{"compound": "triclinic BaSrLaBiO₆", "space_group": "#2", "method": "r2SCAN+rVV10", "bulk modulus [GPa]": 120}
{"compound": "monoclinic NiTeO₄", "space_group": "#14", "method": "r2SCAN+U+rVV10", "bulk modulus [GPa]": 167}
{"compound": "orthorhombic Li₂FePd₃", "space_group": "#65", "method": "DFT (r2SCAN)", "bulk modulus [GPa]": 105}
{"compound": "triclinic ZnSnF₄", "space_group": "#2", "method": "r2SCAN+rVV10", "bulk modulus [GPa]": 47}
{"compound": "perovskite SrVO₃", "method": "DFT (r2SCAN)", "bulk modulus [GPa]": 198}
{"compound": "cubic MoSI", "space_group": "#216", "method": "r2SCAN+rVV10", "bulk modulus [GPa]": 55}
{"compound": "tetragonal BaVN₂", "space_group": "#129", "method": "DFT (r2SCAN)", "bulk modulus [GPa]": 105}
{"compound": "B2 RhGa", "space_group": "#221", "method": "DFT (r2SCAN)", "bulk modulus [GPa]": 211}
{"compound": "cubic Gd₃GaO", "space_group": "#221", "method": "DFT (r2SCAN)", "bulk modulus [GPa]": 85}
{"compound": "Er5GeS4", "space_group": "I4/m", "method": "DFT (r2SCAN)", "bulk modulus [GPa]": 97}
{"compound": "orthorhombic Sr₂Ga₂O₅", "space_group": "#55", "method": "r2SCAN+rVV10", "bulk modulus [GPa]": 137}
{"compound": "TiNbAlC", "space_group": "P-3m1", "method": "DFT (r2SCAN)", "bulk modulus [GPa]": 166, "expt.": "TiNbAlC (alloy, P63/mmc): bulk modulus 183 GPa (synchrotron XRD in diamond anvil cell)"}
{"compound": "rhombohedral Zr₂Zn₃Al", "space_group": "#166", "method": "DFT (r2SCAN)", "bulk modulus [GPa]": 116}
{"compound": "tetragonal CdGa₂SnAs₄", "space_group": "#82", "method": "r2SCAN+rVV10", "bulk modulus [GPa]": 66}
{"compound": "CsAgZrTe3", "space_group": "P21/m", "method": "r2SCAN+rVV10", "bulk modulus [GPa]": 26}
{"compound": "chalcopyrite CdSiAs2", "space_group": "I-42d", "method": "r2SCAN+D4", "bulk modulus [GPa]": 71}